First-principles data

* La2HfN2Te2 (P-6m2): DFT-r2SCAN density of states within about 0.2 eV of the Fermi energy 0.345 states/eV per atom
* ordered W0.5Mo0.5 (Ama2), -0.8% isotropic strain within the (010) plane: DFT-r2SCAN lattice parameter a 5.020 angstrom, unit-cell parameter b 7.181 angstrom, unit-cell edge length c 7.072 angstrom, D_calc 14.58 g/cm3, average nearest-neighbour interatomic distance 2.585 angstrom, minimum distance from W to its nearest neighbors 2.510 angstrom
* Sc2Ge2Te5 (P-3m1): rev-vdW-DF2 lattice parameter a 4.169 angstrom, unit-cell edge length c 17.06 angstrom, D_calc 5.646 g/cm3, average nearest-neighbour interatomic distance 2.916 angstrom, minimum distance from Sc to its nearest neighbors 2.843 angstrom, longest Sc–X distance (X = first-shell neighbor) 3.065 angstrom
* CsCl-type caesium fluoride (Pm-3m): GW (G₀W₀@PBE) calculated VBM–CBM gap 8.8 eV; vs lab value: CsF (Fm-3m): band gap = 10.0 eV
* ZrHfSe2Te2, nanosheet: DFT-PBEsol average nearest-neighbour interatomic distance 2.720 angstrom, thickness d from the bottommost to the topmost atom 3.364 angstrom, lattice parameter a 3.807 angstrom, unit-cell parameter b 6.588 angstrom, average Hf-site bond length (6 nearest neighbors) 2.758 angstrom
* lead zirconate titanate 50/50 (I4mm): r2SCAN+rVV10 (remark: doubtful: it relaxed to a cell whose proportions differ from the given one's by over 8%) ΔEf -2.7 eV atom⁻¹
* Pb2CaMoO6 (lead calcium molybdenum oxide) (Fm-3m): DFT-r2SCAN me* 0.74 m_e
* Ga7BN8 (Pm): DFT-PBEsol me* 0.21 m_e
* alpha-cristobalite-like carbon dioxide, external pressure of 4 GPa: DFT (LDA) calculated VBM–CBM gap 6.4 eV
* HfSn3S8 (hafnium tin sulfide) (R-3m), +1% isotropic strain within the (0001) plane: PBE0@PBE calculated VBM–CBM gap 2.3 eV
* BaHgPbSe3 (barium mercury lead selenide) (P-6): PBE0@PBE calculated VBM–CBM gap 2.1 eV
* Sc2InGaO6 (scandium indium gallium oxide) (R3), +3% strain applied along the [1-100] axis: DFT-PBEsol me* 0.42 m_e
* scandium(III) nitride (Fm-3m): DFT-PBEsol total density of states (TDOS) at EF 0.025 states/eV per atom
* TaReSi (tantalum rhenium silicide) (Ima2), +1.5% biaxial strain parallel to (100), zero out-of-plane strain: PET-MAD-S 1.6 (machine-learned potential) E_strain 9.734 meV/atom, average of the two in-plane principal stresses (tension taken as positive) 6.795 GPa
* ordered MnS0.5Se0.5 (P-6m2), external pressure of 15 GPa: DFT-PBEsol (remark: doubtful) density of states within about 0.2 eV of the Fermi energy 0.347 states/eV per atom
* body-centered cubic molybdenum, -0.75% isotropic strain within the (001) plane: PW91 density of states within about 0.2 eV of the Fermi energy 0.630 states/eV per atom, average Fermi velocity 7.941 10⁵ m/s
* LiSbTe2 (P-3m1), -3% strain applied along the [0001] axis: GW (G₀W₀@LDA) calculated Eg^dir 0.912 eV
* Pd-Cu-In compound PdCu7In4 (P-3m1), +0.5% strain applied along the [11-20] axis: DFT-PBEsol density of states within about 0.4 eV of the Fermi energy 0.232 states/eV per atom, E_strain 0.028 meV/atom, uniaxial stress σ (positive in tension) 0.220 GPa
* KFeSSe (Cc): DFT-PBE (remark: not the ground state) atomic volume 26 Å³/atom
* Mg-Pb compound MgPb (P4/mmm), +1.2% isotropic strain within the (001) plane: DFT-PBE density of states within about 0.2 eV of the Fermi energy 0.457 states/eV per atom, average Fermi velocity 11.98 10⁵ m/s, average of the two in-plane principal stresses (tension taken as positive) 0.799 GPa
* SrPbTi2O6 (P4/mmm), -2% uniaxial strain along [001]: DFT-PBE (remark: doubtful) directionally averaged hole effective mass (harmonic mean) 1.663 m_e
* Rb2MnCoF6 (rubidium manganese cobalt fluoride) (P4/mmm): PBE+U ΔEf -2.8 eV atom⁻¹
* gallium monoselenide (I4/mcm), +2.4% strain applied along the [110] axis: MACE-MPA-0 (machine-learned potential) atomic volume 25 Å³/atom; vs lab value: unstrained GaSe (P63/mmc): volume = 24.24 Å³/atom (diffraction)
* Zn4S2SeTe (P1), P1 configuration, 50% heteroatomic pairs: DFT-PBE atomic volume 23 Å³/atom